Calculated properties

HSE06 hybrid DFT predicts that Sn substituting for Si (site 5 of 7) in Si11C in Pmm2 (1 in 44) has a calculated max. energy gap near E_F of 0.228 eV and a calculated energy gap between occupied and unoccupied states of 0.228 eV.

DFT-LDA gives Ta substituting for Ti in HfTi2Pt4Sb4 in I-42m (1 in 8) (remark: doubtful) a calculated max. energy gap near E_F of 0.775 eV.

HSE06 hybrid DFT gives a neutral phosphorus vacancy defect in ordered AlP0.5As0.25Sb0.25 in Amm2, #38 (supercell of 48 atoms) a calculated max. energy gap near E_F of 0.249 eV, a calculated energy gap between occupied and unoccupied states of 0.180 eV and a largest local spin magnetic moment μ_spin of 0.111 Bohr magnetons.

HSE06 hybrid DFT gives Cd3Se2Te in Imm2, #44 a calculated max. energy gap near E_F of 1.308 eV and a calculated energy gap between occupied and unoccupied states of 1.308 eV.

r2SCAN meta-GGA gives As substituting for Te (4-fold site) in K2Te5 in C2/m (1 in 20) a calculated max. energy gap near E_F of 0.452 eV and a calculated energy gap between occupied and unoccupied states of 0.000 eV.

Measurements on undoped LaAlO3 (R-3c) find a band gap of 5.6 eV (single crystal, optical measurement). HSE06 hybrid DFT predicts that a cadmium dopant on a lanthanum site in rhombohedral LaAlO3 in R-3c, #167 (site fraction 1/8) has a calculated max. energy gap near E_F of 5.383 eV and a calculated energy gap between occupied and unoccupied states of 0.000 eV.

DD-r2SCANH predicts that ordered Sn0.125Ge0.25Si0.625 in Pmm2, #25 has a calculated max. energy gap near E_F of 0.820 eV and a calculated energy gap between occupied and unoccupied states of 0.820 eV.

HSE06 hybrid DFT gives a bismuth dopant on a selenium site (site 4 of 4) in ordered CdSe0.5Te0.5 in Cm, #8 (site fraction 1/8) a calculated max. energy gap near E_F of 0.443 eV, a calculated energy gap between occupied and unoccupied states of 0.443 eV, a net spin magnetic moment per cell of 1 Bohr magnetons and a largest local spin magnetic moment μ_spin of 0.311 Bohr magnetons.